Simulation summary

When the neutral point defect Srᵢ in Sr₃PbTe₄ [#123] (32-atom supercell) is calculated with WC, the computed widest DOS gap near the Fermi level E_F is 0.692 eV and the computed energy of the lowest unoccupied state relative to the highest occupied state is 0.692 eV. When Cd₈AlZn₁₅S₂₄ [#156] is calculated with r²SCAN+D3(BJ) (remark: doubtful: the moment doesn't fit the electron count, so bands are partly filled on this k-mesh), the computed widest DOS gap near the Fermi level E_F is 1.913 eV and the computed energy of the lowest unoccupied state relative to the highest occupied state is 0.000 eV. When the neutral point defect Mg_Zn (next to 1 S and 3 Te) in MgZn₂S₂Te [#156] (54-atom supercell) is calculated with hybrid DFT (HSE06), the computed widest DOS gap near the Fermi level E_F is 1.535 eV and the computed energy of the lowest unoccupied state relative to the highest occupied state is 1.535 eV. We ran hybrid DFT (HSE06) on the point defect C_N (site 5 of 7) in Al₅B₂N₇ [#160] (3.57% C doping) and found that its computed widest DOS gap near the Fermi level E_F is 2.516 eV, its computed energy of the lowest unoccupied state relative to the highest occupied state is 0.000 eV, its total magnetic moment per cell is 1 μ_B and its max. atomic spin moment m_s is 0.313 μ_B. When the neutral point defect Xeᵢ in BeAl₂Te₄ [#82] (35-atom supercell) is calculated with DSH, the computed widest DOS gap near the Fermi level E_F is 1.683 eV and the computed energy of the lowest unoccupied state relative to the highest occupied state is 1.683 eV. When Ga6Al9As2P10Sb3 [P1] (far pair) is calculated with r²SCAN50, the computed widest DOS gap near the Fermi level E_F is 3.446 eV and the computed energy of the lowest unoccupied state relative to the highest occupied state is 3.446 eV. When a neutral O vacancy in HfGeO4 [P4/nbm] (48-atom cell) is calculated with hybrid DFT (HSE06), the computed widest DOS gap near the Fermi level E_F is 4.186 eV and the computed energy of the lowest unoccupied state relative to the highest occupied state is 4.186 eV. We ran hybrid DFT (HSE06) on the point defect Y_Th (4-fold site) in trithorium tetranitride [#166] (site fraction 1/21) and found that its computed widest DOS gap near the Fermi level E_F is 2.363 eV and its computed energy of the lowest unoccupied state relative to the highest occupied state is 0.000 eV. Experiment gives undoped Th3N4 (R-3m) a band gap of 1.7 eV. When CaGa₂SiN₄ [#121] is calculated with DSH, the computed widest DOS gap near the Fermi level E_F is 3.644 eV and the computed energy of the lowest unoccupied state relative to the highest occupied state is 3.644 eV. When anti-K2NiF4-type Ca₄Bi₂O is calculated with B1WC, the computed widest DOS gap near the Fermi level E_F is 1.643 eV and the computed energy of the lowest unoccupied state relative to the highest occupied state is 1.643 eV. When the point defect Ta_Mg in geikielite (magnesium titanium trioxide) [#148] (site fraction 1/14) is calculated with DFT (PBEsol), the computed widest DOS gap near the Fermi level E_F is 3.362 eV and the computed energy of the lowest unoccupied state relative to the highest occupied state is 0.000 eV. In the lab, undoped MgTiO3 (R-3) shows a band gap of 3.7 eV (298 K). We ran mBEEF on the point defect P_S (site 2 of 4) in Ag₂CdSnS₄ [#6] (site fraction 1/16) and found that its computed widest DOS gap near the Fermi level E_F is 0.232 eV and its computed energy of the lowest unoccupied state relative to the highest occupied state is 0.000 eV. We ran hybrid DFT (HSE06) on LiCd2AlSe4 [I-4] and found that its computed widest DOS gap near the Fermi level E_F is 2.711 eV and its computed energy of the lowest unoccupied state relative to the highest occupied state is 2.711 eV. We ran DFT (PBEsol) on Rb₂SrSn₂Se₄ [#12] and found that its computed widest DOS gap near the Fermi level E_F is 0.687 eV and its computed energy of the lowest unoccupied state relative to the highest occupied state is 0.687 eV. When the neutral point defect Cl_Br (site 2 of 3) in OsClBr₃ [#9] (30-atom supercell) is calculated with HISS, the computed widest DOS gap near the Fermi level E_F is 1.666 eV, the computed energy of the lowest unoccupied state relative to the highest occupied state is 1.666 eV, the total magnetic moment per cell is 12 μ_B and the max. atomic spin moment m_s is 1.364 μ_B. When Se substituting for S in KNa2PO3S [Cm] (1 in 4) is calculated with hybrid DFT (HSE06), the computed widest DOS gap near the Fermi level E_F is 5.049 eV and the computed energy of the lowest unoccupied state relative to the highest occupied state is 5.049 eV. We ran DFT (r2SCAN) on Se substituting for O (site 2 of 3) in thortveitite-type Sc2Ge2O7 [C2/m] (1 in 21) and found that its computed widest DOS gap near the Fermi level E_F is 3.742 eV and its computed energy of the lowest unoccupied state relative to the highest occupied state is 3.742 eV. We ran HISS on a 2D slab of chromic iodide and found that its computed widest DOS gap near the Fermi level E_F is 2.297 eV, its computed energy of the lowest unoccupied state relative to the highest occupied state is 2.297 eV and its max. atomic spin moment m_s is 3.347 μ_B. When KIrS2 [R-3m] is calculated with DFT (r2SCAN), the computed widest DOS gap near the Fermi level E_F is 1.504 eV and the computed energy of the lowest unoccupied state relative to the highest occupied state is 1.504 eV. We ran DD-r²SCANH on the neutral point defect Va_Al (site 2 of 8) in Al₈N₇P [#8] (32-atom supercell) (remark: doubtful) and found that its computed widest DOS gap near the Fermi level E_F is 1.121 eV, its total magnetic moment per cell is 0.000 μ_B and its max. atomic spin moment m_s is 0.000 μ_B. When the point defect Hg_Na in Na₂AgP [#63] (site fraction 1/16) is calculated with hybrid DFT (HSE06), the computed widest DOS gap near the Fermi level E_F is 0.215 eV and the computed energy of the lowest unoccupied state relative to the highest occupied state is 0.000 eV. We ran DFT (r2SCAN) on the point defect Fe_V (10-fold site) in SrV₃O₇ [#59] (8.33% Fe doping) (remark: doubtful) and found that its computed widest DOS gap near the Fermi level E_F is 0.868 eV. When S substituting for Br (site 2 of 3) in CuFeBr3I [P1] (1 in 12) is calculated with r²SCANh (remark: doubtful), the computed widest DOS gap near the Fermi level E_F is 0.875 eV. We ran DSH on the neutral point defect Va_F (site 2 of 2) in Rb₃BiF₆ [#146] (30-atom supercell) (remark: doubtful) and found that its computed widest DOS gap near the Fermi level E_F is 4.342 eV. We ran r²SCAN-L on the neutral point defect Nb_Ga in Ba₂GaNbO₆ [#123] (40-atom supercell) and found that its computed widest DOS gap near the Fermi level E_F is 1.482 eV and its computed energy of the lowest unoccupied state relative to the highest occupied state is 0.000 eV. We ran DFT (PBEsol) on the point defect O_F in Cs₂NaTlF₆ [#225] (4.17% O doping) and found that its computed widest DOS gap near the Fermi level E_F is 2.690 eV and its computed energy of the lowest unoccupied state relative to the highest occupied state is 0.000 eV. We ran revM11 on the neutral point defect Oᵢ in caesium hexachloroplumbate(IV) [#147] (27-atom supercell) (remark: doubtful) and found that its computed widest DOS gap near the Fermi level E_F is 7.350 eV. We ran hybrid DFT (HSE06) on the point defect Pb_Sn (5-fold site) in Sr₄Sn₄O₁₁ [#6] (25% Pb doping) and found that its computed widest DOS gap near the Fermi level E_F is 1.447 eV and its computed energy of the lowest unoccupied state relative to the highest occupied state is 1.447 eV. When SbBrCl3 [P1] is calculated with mBEEF, the computed widest DOS gap near the Fermi level E_F is 1.989 eV and the computed energy of the lowest unoccupied state relative to the highest occupied state is 1.688 eV. We ran hybrid DFT (HSE06) on a sheet of HfTaS3Se and found that its computed widest DOS gap near the Fermi level E_F is 0.436 eV and its computed energy of the lowest unoccupied state relative to the highest occupied state is 0.000 eV. We ran DFT (r2SCAN) on the neutral point defect Va_H in CaH₂O₂ [#164] (45-atom supercell) and found that its computed widest DOS gap near the Fermi level E_F is 3.543 eV and its computed energy of the lowest unoccupied state relative to the highest occupied state is 1.478 eV. We ran hybrid DFT (HSE06) on the neutral point defect Va_P (site 2 of 4) in In₂Al₅P₄Sb₃ [#8] (70-atom supercell) and found that its computed widest DOS gap near the Fermi level E_F is 0.907 eV and its computed energy of the lowest unoccupied state relative to the highest occupied state is 0.000 eV.